With HSE06 hybrid DFT, we obtain for Ba2SeH2 (I4/mmm) ((100) plane strained biaxially by +1%) a volume of 25 Å³/atom.
Calculations on Ca6SeTe5 (C2/m) with AM05 (remark: doubtful: it includes the strain energy of another functional's geometry) yield a formation energy of -1.7 eV/atom.
Calculations on Sn8PtIr3 (Pm-3m) with r2SCAN meta-GGA yield a volume of 22 Å³/atom.
Calculations on W2VTiN4 (Pmm2) with DFT-LDA (remark: doubtful: it includes the strain energy of another functional's geometry) yield a formation energy of -1.5 eV/atom.
Experiment gives Cu2MgSiSe4 (Pmn21) a = 7.953, b = 6.797, c = 6.507 Å (single crystal, 293 K, single-crystal X-ray diffraction, on the paper's own axes). Experiment gives unstrained Cu2MgSiSe4 (orthorhombic, Pmn21) a density of 4.676 g/cm³ (single crystal, calculated from X-ray cell). With r2SCAN meta-GGA, we obtain for wurtz-stannite Cu2MgSiSe4 (-1.2% uniaxial deformation along [010]) a lattice constant a of 7.997 Å, a lattice constant b of 6.700 Å, a lattice constant c of 6.528 Å, a density of 4.703 g/cm³, a mean distance to the nearest neighbour of 2.354 Å and a shortest distance from Mg to its first shell of neighbours of 2.553 Å.
With SevenNet-0 (machine-learned potential), we obtain for W3Rh (Pm-3n) (remark: without LO-TO splitting) a highest zone-center phonon of 226 cm-1.
Calculations on W2Nb (Cmmm) with HSE06 hybrid DFT yield a density of states within about 0.2 eV of the Fermi level of 0.375 states/eV per atom.
Measurements on unstrained CdS (P63mc) find a band gap of 2.42 eV (bulk). Calculations on greenockite (cadmium sulfide) (ε_biax = +4.5% in the (0001) plane, all other strains zero) with DFT-LDA yield a calculated smallest direct gap of 0.808 eV.